Computed values

compound  symmetry  case  functional  result  measured
Ca3SnSe4  P4/mmm  -  hybrid DFT (HSE06)  calculated smallest direct band-gap energy Eg,dir 0.65 eV  -
AgMgGaSe3  Cm  -  hybrid DFT (HSE06)  calculated smallest direct band-gap energy Eg,dir 1.36 eV  -
Cs2TeO4  Pnma  -  hybrid DFT (HSE06)  calculated smallest direct band-gap energy Eg,dir 4.98 eV  -
monoclinic FePO4  P21/c  -  hybrid DFT (HSE06)  calculated smallest direct band-gap energy Eg,dir 4.21 eV; volumetric mass density 2.97 g/cm^3; energy relative to competing phases 12 meV per atom  density 3.049 g/cm³ (γ, crystal structure)
Sr2PoTe  P4/nmm  -  hybrid DFT (HSE06)  calculated smallest direct band-gap energy Eg,dir 2.31 eV  -
Tl2LaCl5  Pnma  -  hybrid DFT (HSE06)  calculated smallest direct band-gap energy Eg,dir 4.73 eV; calculated Eg^SOC 4.40 eV; volumetric mass density 4.90 g/cm^3; energy relative to competing phases -23 meV per atom  Tl2LaCl5 (Pnma): density 5.17 g/cm³ (single crystal, 3% Ce-doped)
cupromolybdite (Cu3Mo2O9)  -  -  hybrid DFT (HSE06)  calculated smallest direct band-gap energy Eg,dir 3.47 eV; calculated Eg^SOC 3.44 eV  -
Cu2SnSe2S  Cmc21  -  hybrid DFT (HSE06)  calculated smallest direct band-gap energy Eg,dir 0.46 eV  -
RbSbSe2  P-1  -  hybrid DFT (HSE06)  calculated smallest direct band-gap energy Eg,dir 2.28 eV  -
Pb3UO6  Pnma  -  hybrid DFT (HSE06)  calculated smallest direct band-gap energy Eg,dir 2.85 eV  -
TlMgF3  Pm-3m  -  hybrid DFT (HSE06)  calculated smallest direct band-gap energy Eg,dir 5.37 eV  -
ScIn3S6  R3  -  hybrid DFT (HSE06)  calculated smallest direct band-gap energy Eg,dir 2.51 eV  -
Cs2TeO2F4  I4/mmm  -  hybrid DFT (HSE06)  calculated smallest direct band-gap energy Eg,dir 5.29 eV  -
CdAlBiTe  R3m  -  hybrid DFT (HSE06)  calculated smallest direct band-gap energy Eg,dir 0.65 eV; calculated Eg^SOC 0.09 eV  -
Li2In2SiS6  Cc  -  hybrid DFT (HSE06)  calculated smallest direct band-gap energy Eg,dir 3.24 eV; calculated Eg^SOC 3.24 eV  band gap 3.61 eV (powder), band gap 3.61 eV
Cu3VSe2S2  Cmm2  -  hybrid DFT (HSE06)  calculated smallest direct band-gap energy Eg,dir 2.16 eV; calculated Eg^SOC 1.77 eV  -
Ag2HgSnTe3S  Cm  -  HSE06+D3  calculated smallest direct band-gap energy Eg,dir 0.62 eV; calculated Eg^SOC 0.46 eV; volumetric mass density 6.66 g/cm^3; energy relative to competing phases 67 meV per atom  -
YSc3O6  Ia-3  -  hybrid DFT (HSE06)  calculated smallest direct band-gap energy Eg,dir 5.48 eV  -
BaAu2F8  I-4  -  hybrid DFT (HSE06)  calculated smallest direct band-gap energy Eg,dir 4.79 eV; calculated Eg^SOC 4.60 eV  -
In3Al8Sb13  P1  nonmagnetic calculation  HSEsol  calculated smallest direct band-gap energy Eg,dir 0.90 eV; volumetric mass density 4.84 g/cm^3  -
InGa2N3  Cmc21  -  HSE06+D3  calculated smallest direct band-gap energy Eg,dir 2.33 eV; calculated Eg^SOC 2.33 eV; volumetric mass density 6.67 g/cm^3; energy relative to competing phases 13 meV per atom  -
Si2Se  Cmcm  -  hybrid DFT (HSE06)  calculated smallest direct band-gap energy Eg,dir 0.50 eV; calculated Eg^SOC 0.50 eV  -
Ac2OsO6  P21/c  -  hybrid DFT (HSE06)  calculated smallest direct band-gap energy Eg,dir 1.45 eV  -
CsYI4  C2/c  -  hybrid DFT (HSE06)  calculated smallest direct band-gap energy Eg,dir 4.07 eV  -